Computed values

TiCrCN (R3m), under +2% of biaxial strain in the (0001) plane by GGA-PBEsol (remark: not the ground state) → lattice constant a 3.019 Å, lattice constant c 13.99 Å
Os₂ThB₂ (Fddd), iridium-for-osmium substitution, 25% Ir by r²SCAN → lattice constant a 6.473 Å, lattice constant b 9.144 Å, lattice constant c 10.24 Å, mean distance from the doped site to its 4 nearest neighbours 2.154 Å, change in volume per atom -0.081 %
Bi₃SbSe₃Te₃, isolated sheet by GGA-PBEsol → lattice constant a 4.193 Å, lattice constant b 7.267 Å, height between the outermost atoms 7.439 Å
AlNaI₄ (Pnma), potassium-for-sodium substitution, 1 in 4 by r²SCAN → lattice constant a 15.23 Å, lattice constant b 8.237 Å, lattice constant c 8.325 Å, mean distance from the doped site to its 6 nearest neighbours 3.536 Å, change in volume per atom 3.446 %
CuAlCr4S8 (I-4m2), Ni substituting for Cr, 1 in 8 by GGA-PBE → lattice constant a 7.024 Å, lattice constant c 9.921 Å, mean distance from the doped site to its 6 nearest neighbours 2.366 Å, change in volume per atom -1.077 %
SnInCuO₄ (Imma) by r²SCAN → lattice constant a 6.077 Å, lattice constant b 6.421 Å, lattice constant c 9.186 Å, density 6.691 g/cm³, mean distance to the nearest neighbour 2.060 Å, mean distance from Sn to its 4 nearest neighbours 2.033 Å
NiMoSi (F-43m) by GGA-PBE → lattice constant a 5.602 Å
Ga₂Y (P6/mmm) by r²SCAN → lattice constant a 4.171 Å, lattice constant c 4.141 Å; vs measured: a = 4.2, c = 4.1 Å
HgBa (Pm-3m) by GGA-PBEsol → lattice constant a 4.084 Å, density 8.239 g/cm³, mean distance to the nearest neighbour 3.537 Å, shortest distance between two atoms 3.537 Å; vs measured: a = 4.133 Å (CsCl type)
Ge₃Si₅ (C2/c) by GGA-PBE → lattice constant a 7.886 Å, lattice constant b 11.15 Å, lattice constant c 8.818 Å
AgSc, (110)-cut slab, about 10 Å thick by GGA-PBEsol → lattice constant a 3.381 Å, lattice constant b 4.782 Å, mean distance to the nearest neighbour 2.829 Å, height between the outermost atoms 7.257 Å
Ni3Sn2Sb2 (C2/m) by DFT-LDA → lattice constant a 12.03 Å, lattice constant b 3.991 Å, lattice constant c 5.169 Å, density 9.011 g/cm³, mean distance to the nearest neighbour 2.531 Å, β of the conventional cell 102.6 °
In₃P₂Sb (P3m1), bismuth-for-antimony substitution, 1 in 4 by GGA-PBE → lattice constant a 4.381 Å, lattice constant c 10.79 Å, mean distance from the doped site to its 4 nearest neighbours 2.866 Å, change in volume per atom 0.846 %
Sn₃GeO₈ (C2/m) by GGA-PBEsol → lattice constant a 9.314 Å, lattice constant b 6.278 Å, lattice constant c 4.710 Å, density 6.714 g/cm³, mean distance to the nearest neighbour 1.969 Å, β of the conventional cell 90.22 °
ZnS (P42/mnm) by GGA-PBEsol → lattice constant a 6.514 Å, lattice constant c 3.809 Å
ZnCd₂S₃ (F222) by GGA-PBEsol → lattice constant a 5.641 Å, lattice constant b 5.643 Å, lattice constant c 17.20 Å, density 4.686 g/cm³, mean distance to the nearest neighbour 2.431 Å, mean distance from Cd to its 4 nearest neighbours 2.514 Å